compound & space group & method & spin magnetization μ₀M [T] & experimental value \\
\hline
AlFeZr & No. 74 & r2SCAN + spin-orbit coupling & 0.34 & - \\
CoMn$_3$V$_4$ & No. 47 & r2SCAN + spin-orbit coupling & 0.18 & - \\
Ta6MnAl & Pm-3 & r2SCAN + spin-orbit coupling & 0.07 & - \\
Heusler Co$_2$HfSn & - & r2SCAN + spin-orbit coupling & 0.39 & saturation moment per atom = 0.5025 μB (polycrystal, SQUID magnetometry) \\
Mn$_5$S$_8$Zn & No. 216 & r2SCAN + spin-orbit coupling & 0.49 & - \\
MnPd6Pt & Fm-3m & r2SCAN + spin-orbit coupling & 0.65 & - \\
Co$_7$Ir & No. 225 & r2SCAN + spin-orbit coupling & 1.81 & - \\
F$_6$K$_2$NaTi & No. 71 & r2SCAN + spin-orbit coupling & 0.08 & - \\
F$_5$O$_2$Zr & No. 65 & r2SCAN + spin-orbit coupling & 0.10 & - \\
Al$_2$Cu$_4$MgMn & No. 123 & r2SCAN + spin-orbit coupling & 0.42 & - \\
Co$_3$Ti$_4$Zn & No. 47 & r2SCAN + spin-orbit coupling & 0.28 & - \\
MnRu$_2$W & No. 225 & r2SCAN + spin-orbit coupling & 0.97 & - \\
ScNi4Rh & F-43m & r2SCAN + spin-orbit coupling & 0.40 & - \\
cubic Laves phase Co$_2$Sc & - & r2SCAN + spin-orbit coupling & 0.62 & - \\
FeMoNbV & No. 216 & r2SCAN + spin-orbit coupling & 0.15 & - \\
BiFe$_6$Y$_{12}$ & No. 204 & r2SCAN + spin-orbit coupling & 0.21 & - \\
Mn & No. 194 & r2SCAN + spin-orbit coupling & 0.40 & - \\
GeMnZr & No. 129 & r2SCAN + spin-orbit coupling & 0.78 & - \\
CoCu$_3$Y$_4$ & No. 123 & r2SCAN + spin-orbit coupling & 0.06 & - \\